With HSEsol, we obtain for O'3-NaNiO2 in C2/m an elastic stiffness constant C33 of 233 GPa, an elastic stiffness constant C44 of 73.7 GPa and an elastic stiffness constant C66 of 101 GPa.
In the lab, BaIrO3 (9R, C2/m) shows a saturation moment per atom of 0.006 μB (single crystal, weak ferromagnetism, approximate, below Tc). Calculations on cubic perovskite barium iridate with HSEsol yield a net spin moment of 0.20 μB/atom.
Calculations on tetragonal terbium phosphate with HSE06+D3 yield an electronic dielectric constant of 3.04.
In experiments on LaTe3 (Cmcm), the Debye temperature is 180 K (from the low-temperature heat capacity, on a single crystal). With DFT-LDA, we obtain for lanthanum tritelluride in Cmcm a sound velocity, longitudinal of 3.26 km/s, a shear-wave speed of 1.84 km/s and a Debye temp. of 184 K.
Measurements on Sb2Te3 (R-3m) find a = 4.25, c = 30.4 Å (tellurantimony, tellurobismuthite type). With BLYP, we obtain for rhombohedral Sb2Te3 in R-3m (remark: it relaxed far from the starting structure) a cell parameter a of 4.456 Å and a unit-cell edge length c of 49.912 Å.
Calculations on orthoferrite ytterbium ferrite with PBE0 yield an electronic dielectric constant of 5.00.
With vdW-DF2, we obtain for cubic gallium antimonide a V/N of 33.1 Å^3/atom.
Experiment gives MnNiSb (F-43m) an ordered moment of 3.79 μB (for Mn, at 15 K, by polarised neutron scattering) and an ordered moment of 0.19 μB (for Ni, 15 K, polarized neutron scattering). With revPBE, we obtain for half-Heusler MnNiSb in F-43m a Mn spin moment of 3.68 μ_B and a Ni spin moment of 0.24 μ_B.
When HgF2 (Fm-3m) is measured, a = 5.54 Å (fluorite type). With r2SCANh, we obtain for cubic mercuric fluoride a cell parameter a of 5.530 Å.
When Cs2CuNbSe4 (Fddd) is measured, a = 5.804, b = 14.486, c = 25.418 Å (293 K, X-ray diffraction, on the paper's own axes). Calculations on Cs2CuNbSe4 in Fddd with r2SCAN+D4 yield a cell parameter a of 5.784 Å, a b lattice parameter of 14.604 Å and a unit-cell edge length c of 25.528 Å.
Experiment gives LiF (Fm-3m) a zone-centre TO phonon of 308 cm⁻¹ (rock-salt). Calculations on rocksalt lithium fluoride with MS2 yield an ω_TO(Γ) of 304 cm^-1.
As measured, CsF (Fm-3m) has a bulk modulus of 25 GPa. Calculations on rocksalt cesium fluoride in Fm-3m with PET-OMat, Reuss's bound at 300 K, on a structure that the potential relaxed and DFT didn't yield a K_0 of 17 GPa.
Calculations on NaNO2 in Imm2 with r2SCAN0 yield a highest Γ phonon frequency (with NAC) of 1505 cm^-1.
In experiments on OsAs2 (Pnnm), the band gap is 0.9 eV (C18). Calculations on marcasite-type OsAs2 (at the r2SCAN geometry) with LAK yield a calculated energy gap of 0.95 eV.
In experiments on ZnCr2S4 (Fd-3m), the bulk modulus is 96 GPa (300 K, synchrotron powder XRD in a diamond anvil cell with helium). With PBE+U, we obtain for kalininite (zinc thiochromite) a K_0 of 83 GPa.
Experimentally, NbNi3 (Pmmn) has a volume of 12.32 Å³/atom (diffraction). With BLYP, we obtain for D0a NbNi3 a V/N of 12.9 Å^3/atom.